DFT results

[r2SCAN with independent particles and G0W0's gap] antifluorite Mg2Sn (space group Fm-3m), on the r2SCAN structure: high-frequency dielectric constant = 15.1 [lab value: electronic permittivity = 15.5]
[HSE06 hybrid DFT] Ba2EuO6Sb (space group Fm-3m), r2SCAN+D3 geometry (remark: on the structure from r²SCAN+D3): high-frequency dielectric constant = 3.88
[HSE06 hybrid DFT] cubic perovskite barium zirconate: high-frequency dielectric constant = 4.25 [lab value: electronic permittivity = 4]
[r2SCANh] zinc-blende CuCl (space group F-43m): high-frequency dielectric constant = 3.93 [lab value: electronic permittivity = 3.57 (zincblende)]
[RPBE] cubic barium stannate: high-frequency dielectric constant = 5.52 [lab value: electronic permittivity = 3.39 (single crystal, 298 K, melt-grown, ellipsometry)]
[DFT (PBE)] BaSi2O5 (barium disilicate) (space group Pnma): high-frequency dielectric constant = 2.73
[HSE06 hybrid DFT] rock-salt LiCl (space group Fm-3m), on the r2SCAN structure (remark: on the structure from r²SCAN): high-frequency dielectric constant = 2.83 [lab value: electronic permittivity = 2.7 (table mostly at 300 K)]
[r2SCAN meta-GGA] BN (space group F-43m), on the r2SCAN+rVV10 structure: high-frequency dielectric constant = 4.45 [lab value: electronic permittivity = 4.5 (zincblende)]
[r2SCAN+U with independent particles and G0W0's gap] Sr3Cr2O8 (space group R-3m), on the r2SCAN+U structure: high-frequency dielectric constant = 4.47
[HSE06 hybrid DFT] T′-neodymium cuprate (space group I4/mmm), using r2SCAN+D4 cell and atomic positions (remark: on the structure from r²SCAN+D4): high-frequency dielectric constant = 4.72
[revPBE] BaNd2Ti3O10 (space group P21/m): high-frequency dielectric constant = 5.30
[r2SCAN meta-GGA] RTA (rubidium titanyl arsenate): high-frequency dielectric constant = 3.57
[r2SCAN0] cubic perovskite lithium barium fluoride: high-frequency dielectric constant = 2.39
[B3LYP] BiSbSe2Te (space group R3m) (remark: it relaxed far from the starting structure): high-frequency dielectric constant = 10.1 [lab value: BiSbSe2Te (alloy, R-3m): electronic permittivity = 35 (in the basal plane, infrared reflectance and interference fringes)]
[revPBE+D3] CdCl2-type cobalt(II) chloride (space group R-3m) (remark: D3 may have made this false): high-frequency dielectric constant = 6.49
[r2SCAN with independent particles and HSE06's gap] rock-salt SrO (space group Fm-3m), on the r2SCAN structure: high-frequency dielectric constant = 3.33 [lab value: electronic permittivity = 3.31 (square of refractive index, labelled sodium D line)]
[PBE+U] Cs2W3O9(TeO3) (space group P63): high-frequency dielectric constant = 4.18
[r2SCANh] wurtzite cadmium sulphide (space group P63mc): high-frequency dielectric constant = 5.13 [lab value: electronic permittivity = 5.27 (298 K)]
[BLYP] BiMnO3 (space group C2/c): high-frequency dielectric constant = 8.71
[DFT-LDA] alpha-aluminum oxide: high-frequency dielectric constant = 3.23 [lab value: electronic permittivity = 3.1 (single crystal, 300 K)]
[RPBE] Ba2NbO6Tb (space group I4/m): high-frequency dielectric constant = 4.79
[r2SCAN+D3] BaTi4O9 (space group Pmmn): high-frequency dielectric constant = 5.22
[PBE0] rock-salt silver chloride: high-frequency dielectric constant = 4.06 [lab value: electronic permittivity = 3.97 (low temperature)]
[r2SCAN meta-GGA] trigonal selenium, using the r2SCAN-rVV10 relaxed structure: high-frequency dielectric constant = 10.7 [lab value: electronic permittivity = 12.8 (trigonal, along c)]